| Compound | Symmetry | System | Functional | Result | experiment |
|---|---|---|---|---|---|
| MgS | P63mc | at 1.5 GPa | DFT (PBEsol) | a 3.969 Å; c lattice constant 25.79 Å; theoretical density 2.128 g cm⁻³; mean nearest-neighbor separation 2.425 Å; shortest center-to-vertex distance in the Mg coordination polyhedron 2.422 Å; longest center-to-vertex distance in the Mg coordination polyhedron 2.430 Å | MgS (cubic, Fm-3m) at ambient pressure: density = 2.68 g/cm³ (theoretical density) |
| rock-salt GeSe | Fm-3m | - | DFT-LDA | bulk modulus B_0 70 GPa | GeSe (Pnma): bulk modulus = 37.9 GPa |
| SiGa | I-4m2 | - | DFT (PBE) | theoretical density 4.715 g cm⁻³; mean nearest-neighbor separation 2.605 Å; a 5.029 Å; c lattice constant 2.724 Å; mean distance between the gallium site and the 6 closest atoms 2.645 Å | - |
| ordered Ba0.5Sr0.5PbO3 | P4/mmm | - | MACE-MPA-0 (machine-learned potential) | atomic volume 16 Å³ per atom | - |